DFT-PBEsol gives Rb4BeAsP (space group P1) a heat of formation of -0.35 eV/atom.
hybrid DFT (HSE06) predicts that Au2HgSiSe4 (space group I-42m) has a heat of formation of -0.20 eV/atom.
DFT (LDA) gives ordered Sn0.5Si0.5Pb3 (space group Amm2) (remark: doubtful: it includes the strain energy of another functional's geometry) a heat of formation of 0.14 eV/atom.
DFT (LDA) gives Sn2Cd3Se2Te3 (space group C2/m) (remark: doubtful: it includes the strain energy of another functional's geometry) a heat of formation of -0.32 eV/atom.
DFT-PBEsol gives AgIn3As2S2 (space group P-4m2) a heat of formation of -0.30 eV/atom.
DFT-PBEsol predicts that Ba4Hf3RuO12 (space group P4/mmm) (remark: doubtful) has a heat of formation of -3.11 eV/atom.
DFT (LDA) gives CuZr (space group Cmcm) (remark: doubtful: it includes the strain energy of another functional's geometry) a heat of formation of -0.16 eV/atom.
DFT (LDA) predicts that Nb3VAu2 (space group P-1) (remark: doubtful: it includes the strain energy of another functional's geometry) has a heat of formation of -0.09 eV/atom.
DFT (r2SCAN) gives Hf3Mo2Se9Te (space group P3m1) (remark: doubtful: it includes the strain energy of another functional's geometry) a heat of formation of -1.03 eV/atom.
DFT (LDA) gives CsRb3Zn2Sn2 (space group Pm) a heat of formation of -0.18 eV/atom.
SCAN+rVV10 gives V6MoFe (space group Cmmm) a heat of formation of -0.09 eV/atom.
DFT (LDA) gives Ti2Si2MoC5 (space group P3m1) (remark: doubtful: it includes the strain energy of another functional's geometry) a heat of formation of 0.07 eV/atom.
DFT-PBEsol predicts that Mg2Ti3GaO8 (space group R-3m) (remark: doubtful) has a heat of formation of -2.74 eV/atom.
PET-OMat-S (machine-learned potential) gives Li2MgSnTe4 (space group I-4) a heat of formation of -0.68 eV/atom.
DFT-PBEsol gives Zn3Se2Te (space group I-4m2) a heat of formation of -0.56 eV/atom.
hybrid DFT (HSE06) predicts that TiNi2Ga (space group P4/mmm) has a heat of formation of -0.44 eV/atom. When TiNi2Ga (Fm-3m) is measured, the formation enthalpy is -170 kJ/mol (give or take 0.023, by high-temperature direct reaction calorimetry).
hybrid DFT (HSE06) predicts that MgHgZn2Te4 (space group R3m) has a heat of formation of -0.62 eV/atom.
RPA@r²SCAN gives In3AlO (space group Pm-3m) (remark: doubtful: it includes the strain energy of another functional's geometry) a heat of formation of -0.13 eV/atom.
PET-MAD-S 1.6 (machine-learned potential) gives CaMg3Ti4N8 (space group P1) a heat of formation of -1.53 eV/atom.
rSCAN predicts that SrAu2SiS4 (space group I222) (remark: doubtful: it includes the strain energy of another functional's geometry) has a heat of formation of -0.93 eV/atom.
DFT-PBEsol predicts that Hg2GeSiAs4 (space group P1) has a heat of formation of 0.09 eV/atom.
DFT-PBEsol gives Cd2PbS3 (space group P-3m1) a heat of formation of -0.55 eV/atom.
DFT (r2SCAN) predicts that Mo2Ru (space group P-3m1) has a heat of formation of 0.19 eV/atom.
PET-OMat-S (machine-learned potential) gives Fe2Ru9Ag (space group P4/mmm) a heat of formation of 0.29 eV/atom.